With GGA-PBEsol, we obtain for substitutional nitrogen on the oxygen site (NO) (next to 2 Hf and 1 Sn) in orthorhombic HfSnO4 in Pmn21, no. 31 (6.25% N) (remark: doubtful) a calculated widest gap near the Fermi level of 1.010 eV.
With MS1, we obtain for substitutional zinc on the silicon site (ZnSi) (site 3 of 5) in 15R-silicon carbide (1 in 35) a calculated widest gap near the Fermi level of 1.819 eV and a calculated gap between filled and empty levels of 0.000 eV. Experiment gives undoped SiC (15R, R3m) a band gap of 3.0 eV (indirect).
Calculations on triclinic TeSe3O in P1, no. 1 with CAM-B3LYP yield a calculated widest gap near the Fermi level of 4.667 eV and a calculated gap between filled and empty levels of 4.667 eV.
With HSE06 hybrid DFT, we obtain for a neutral vacant nitrogen site (VN) (site 8 of 8) in monoclinic Sc2In3Ga3N8 in Cm, no. 8 (32-atom cell) a calculated widest gap near the Fermi level of 1.611 eV and a calculated gap between filled and empty levels of 0.000 eV.
With HSE06 hybrid DFT, we obtain for rhombohedral Cs2ScTlI6 in R-3, no. 148 a calculated widest gap near the Fermi level of 3.401 eV and a calculated gap between filled and empty levels of 3.401 eV.
With HSE06 hybrid DFT, we obtain for monoclinic Pb4SnS4Se in C2/m, no. 12 a calculated widest gap near the Fermi level of 0.575 eV and a calculated gap between filled and empty levels of 0.575 eV.
With HSE06+D3(BJ), we obtain for Co substituting for Se in beta-GaSe in P63/mmc (1 in 16) (remark: doubtful: the moment doesn't fit the electron count, so bands are partly filled on this k-mesh) a calculated widest gap near the Fermi level of 0.539 eV, a calculated gap between filled and empty levels of 0.000 eV, a net spin moment of the cell of 1.5 μB and a largest spin moment on one atom of 1.909 μB. When undoped GaSe (P63/mmc) is measured, the band gap is 2.0 eV.
Calculations on zinc-blende SiGe in F-43m with HSE06 hybrid DFT yield a calculated widest gap near the Fermi level of 1.268 eV and a calculated gap between filled and empty levels of 1.268 eV. In the lab, Si0.5Ge0.5 (alloy, amorphous) shows an optical gap of 1.45 eV (film, hydrogenated a-Si,Ge:H, about 50 at.% Ge, glow discharge, Tauc plot).
Calculations on substitutional tellurium on the polonium site (TePo) in cubic Rb2PoBr6 in Fm-3m, no. 225 (1 in 4) with HSE06 hybrid DFT yield a calculated widest gap near the Fermi level of 2.872 eV and a calculated gap between filled and empty levels of 2.872 eV.
With GW (G0W0@r2SCAN), we obtain for orthorhombic Ge2N2O in Cmc21, no. 36 a calculated widest gap near the Fermi level of 5.000 eV and a calculated gap between filled and empty levels of 5.000 eV.
Calculations on substitutional iodine on the tellurium site (ITe) in trigonal Pb2SnSe2Te in P-3m1, no. 164 (1 in 4) with HSE06 hybrid DFT yield a calculated widest gap near the Fermi level of 0.214 eV and a calculated gap between filled and empty levels of 0.000 eV.
Calculations on CdZn3Se4 in Cm with mBEEF yield a calculated widest gap near the Fermi level of 1.742 eV and a calculated gap between filled and empty levels of 1.742 eV. When CdZn3Se4 (alloy, F-43m) is measured, the band gap is 2.46 eV (film, 15 K, photoluminescence).